Simulation summary

YFe2Ga2C [P4/mmm] by OFR2 -> density of states within about 0.4 eV of the Fermi level 0.616 states/eV per atom
Ni8AgCu4Sn3 [Pmmm], point defect In_Sn (site 1 of 2), 1 in 6 by r²SCAN+rVV10 -> substitution energy 0.2 eV
Cd3Zn3S4Se2 [Cm] by hybrid DFT (HSE06) -> volume 24 Å³/atom
SrSnTeO6 [P312] by MACE-MPA-0+D3(BJ) (machine-learned potential) (remark: without LO-TO splitting) -> highest zone-center phonon 652 cm-1
melilite-type dicalcium magnesium disilicate, point defect Cu_Mg, 1 in 4 by DFT (r2SCAN) -> net spin moment of the cell 1 μB, largest spin moment on one atom 0.704 μB
Ti5V3C2N2 [Cm] by PET-OMat-S (machine-learned potential) -> shear modulus (Hill average) 124.2 GPa, Young's modulus (Hill average) 310.4 GPa, Poisson's ratio (Hill average) 0.249, longitudinal speed of sound in a polycrystal 8.546 km/s, transverse speed of sound in a polycrystal 4.941 km/s, elastic Debye temperature 711.7 K
Zn3Mo2O9 [P21/m], In substituting for Mo (site 2 of 2), 1 in 4 by r²SCAN+rVV10 -> net spin moment of the cell 3 μB, largest spin moment on one atom 0.822 μB
SrZn4Si3 [P4/mmm], point defect Zr_Sr, 1 in 4 by hybrid DFT (HSE06) (remark: doubtful: it includes the strain energy of another functional's geometry) -> substitution energy 2.2 eV
Ta5B2Ge [I4/mcm], point defect Al_B, 25% Al by rev-vdW-DF2 -> density of states within about 0.4 eV of the Fermi level 0.403 states/eV per atom
BaPd6Ge4 [P-6m2], neutral point defect Ge_i, 33-atom cell, from the pure elements by DFT (r2SCAN) -> formation energy 2.6 eV
IrGe [Pnma] by DFT (PBEsol) -> formation energy -0.3 eV/atom [measured: formation enthalpy = -66.2 kJ/mol (by direct synthesis calorimetry)]
PdZrAs2 [P4/nmm] by DFT (r2SCAN) -> lattice constant a 3.879 Å, lattice constant c 9.376 Å, density 8.180 g/cm³, mean distance to the nearest neighbour 2.697 Å, shortest distance between two atoms 2.589 Å
Nb2AuC [R3m], (11-20)-oriented surface, 7.8 Å film by DFT (r2SCAN) -> surface energy 2.3 J/m2
SrPdCuAsSb [P4/nmm] by PET-OMat-S (machine-learned potential) -> formation energy -0.6 eV/atom
nickel(II) chloride [P63mc] by DFT (LDA) -> largest spin moment on one atom 1.407 μB, hole mass (harmonic mean over directions) 1.141 m_e [measured: NiCl2 (CdCl2 type, R-3m): ordered moment = 2.11 μB (for Ni)]
TiSnPtS6 [Cm], neutral point defect Pt_i, 27-atom cell by hybrid DFT (HSE06) -> calculated widest gap near the Fermi level 0.595 eV, calculated gap between filled and empty levels 0.000 eV
Mg3PtAu2 [P4/mmm], (101) surface, 9.1 Å film by DFT (LDA) (remark: doubtful: it includes the strain energy of another functional's geometry) -> surface energy 1.5 J/m2
Ir5AuZn6 [Immm], neutral point defect Au_Ir (site 3 of 3), 24-atom cell, from the pure elements by SevenNet-l3i5 (machine-learned potential) -> formation energy 0.4 eV
CV2 [Pbcn], (0 0 1)-oriented surface, 5.0 Å film by DFT (PBEsol) -> work function 3.6 eV
MgCdTe2 [Cm], (0 1 0)-oriented surface, 6.9 Å film by hybrid DFT (HSE06) -> calculated band gap 2.8 eV
Nb2VNi [Ama2] by DFT (r2SCAN) -> volume 15 Å³/atom
In5GaP6 [P1] by DFT (LDA) -> calculated widest gap near the Fermi level 0.499 eV, calculated gap between filled and empty levels 0.499 eV
Mn2Ta2O7 [C2/m] by HSE12s (remark: not the ground state) -> largest spin moment on one atom 4.639 μB
Pt2NiZn [P4/mmm], point defect Ag_Ni, 1 in 8 by DFT (PBEsol) -> density of states within about 0.4 eV of the Fermi level 0.906 states/eV per atom, spin polarisation near the Fermi level -13.74 %, net spin moment of the cell 4.853 μB, largest spin moment on one atom 0.604 μB